DFT results

r2SCAN+rVV10 run on cubic barium telluride (BaTe) (No. 221), (211) surface (remark: about 0.3 eV less on a face of like energy) finished: electron affinity χ from a semilocal functional = 2.84 eV, semilocal IP = 3.95 eV; vs experiment: BaTe (cubic, Fm-3m): electron affinity 1.43 eV (298 K), ionisation energy 4.8 eV (298 K, photoelectric threshold)
r2SCAN run on rhombohedral B3 Mg2 (No. 166) finished: theoretical density = 2.51 g/cc, energy relative to competing phases = 3 meV/atom, atomization energy per atom = 4.56 eV atom⁻¹, N(E_F) = 0.23 per eV per atom
r2SCAN+rVV10 run on (10-11)-oriented hexagonal Hg1 K2 surface (No. 194) finished: E_surf = 0.08 J/m2
r2SCAN run on orthorhombic manganese diboride (MnB2) (No. 62) finished: maximum local magnetic moment = 1.06 Bohr magnetons, μ_0M = 0.51 T, modulus of the electron spin polarization P(E_F) = 12 %, ferromagnetic stabilization energy relative to the lowest competing magnetic order = 40 meV per magnetic atom; vs experiment: MnB2 (AlB2 type, P6/mmm): saturation moment per atom 0.0833 μB (bulk magnetic measurements); MnB2 (P6/mmm): ordered moment 2.6 μB (for Mn, by neutron diffraction)
r2SCAN run on (010)-oriented orthorhombic perovskite gadolinium orthogallate surface, against: SiC (remark: about 0.8 eV less on a face of like energy) finished: semilocal IP = 6.95 eV, electron affinity χ from a semilocal functional = 2.35 eV
r2SCAN run on CdZnP4 (P21/c) finished: theoretical density = 3.90 g/cc, energy relative to competing phases = -6 meV/atom, atomization energy per atom = 2.95 eV atom⁻¹
r2SCAN run on K4Pt3Bi2 (P-62m) finished: average volume per atom = 26.8 Å³/atom
r2SCAN run on tetragonal Co1 Ir3 (No. 139) finished: theoretical density = 19.46 g/cc, energy relative to competing phases = 3 meV/atom, atomization energy per atom = 6.52 eV atom⁻¹, N(E_F) = 0.73 per eV per atom
r2SCAN run on Mg20Zr9WO40 (C2/m) (remark: the magnetic order is undecided) finished: total magnetic moment per atom = 0.03 μB per atom
r2SCAN run on tetragonal ordered Ba0.8Sr0.2O (No. 87) finished: average volume per atom = 20.5 Å³/atom
an estimate of Ce³⁺'s light (r2SCAN+U ΔSCF and a learned potential's force constants) run on cubic B3 Li1 N6 Sr4 (No. 229) finished: estimated ΔE_Stokes(Ce³⁺) = 0.21 eV, estimated PL linewidth of each Ce(III) doublet component at T = 300 K = 187 meV
r2SCAN run on (001)-oriented monoclinic N48 Ru1 W7 Zr24 surface (No. 8) finished: E_surf = 1.94 J/m2
learned potential, on a structure that it relaxed and DFT didn't run on Ni3Se4S2 (Pnnm), (001) surface, slab: large finished: MLIP adsorption energy of OH at the MLIP-relaxed geometry, without DFT relaxation = 0.94 eV
optB88-vdW run on rhombohedral In1 Rh1 S3 (No. 160) finished: average volume per atom = 21.3 Å³/atom
PBEsol run on orthorhombic B4 Ti3 (No. 71) finished: total magnetic moment per atom = 0.00 μB per atom
r2SCAN run on LaAg35 (P-6m2) finished: average volume per atom = 17.9 Å³/atom